Simulation summary

GeGaSbSe4 in I-4m2, tetragonal by rev-vdW-DF2 => density of states within about 0.2 eV of the Fermi level 0.208 states/eV per atom
Zn2SnSiO6 in R3, rhombohedral, +3% (11-20) biaxial strain by PET-MAD-S 1.6 (machine-learned potential) => volume 10.2 Å³/atom
IrNiSi in F-43m by DFT (LDA) => volume 13.5 Å³/atom
Sr2RhO4 in I4/mmm, tetragonal by PET-OMat-S (machine-learned potential) => volume 14.0 Å³/atom
TiFe3O6 in R3 by DFT-PBE => magnetic moment 0.40 μB/atom
WMoSe4 in P-6m2, hexagonal by PBE+D3(BJ) => static dielectric constant 14.0
WMoSe3Te in P3m1, trigonal by PBE+D3(BJ) => computed band gap 0.43 eV
cubic HfO2 in Fm-3m, cubic by WC => volume 10.7 Å³/atom [expt.: volume 11.15 Å³/atom (diffraction)]
ZrMoN2 in P-3m1, trigonal by DFT-r2SCAN => formation energy -0.94 eV/atom
B2 AgMg by DFT-PBE => density 5.929 g/cm³, mean distance to the nearest neighbour 2.886 Å, lattice constant a 3.333 Å, mean distance from the Mg site to its 8 nearest neighbours 2.886 Å [expt.: density 6.013 g/cm³ (beta', single crystal, 350 K), a = 3.302 Å (diffraction)]
MgSb2TiS6 in R3 by PET-OMat-S (machine-learned potential) => bulk modulus 39 GPa
BiPb2TaO6 in Pmm2, orthorhombic by DFT-r2SCAN => volume 16.9 Å³/atom
TaNbCN in Pmm2, orthorhombic, [010] axis strained uniaxially by -2% by PET-OMat-S (machine-learned potential) => energy relative to the unstrained cell 10.23 meV/atom, uniaxial stress, positive in tension -14.71 GPa
PdHgPb4 in I422, tetragonal by PET-OMat-S (machine-learned potential) => volume 27.4 Å³/atom
SnSi2 in P3m1 by DFT-PBEsol => lattice constant a 4.075 Å, lattice constant c 20.27 Å, density 3.984 g/cm³, mean distance to the nearest neighbour 2.447 Å
AlB3N2As2 in P3m1, at 1 GPa by DFT-PBE => volume 11.5 Å³/atom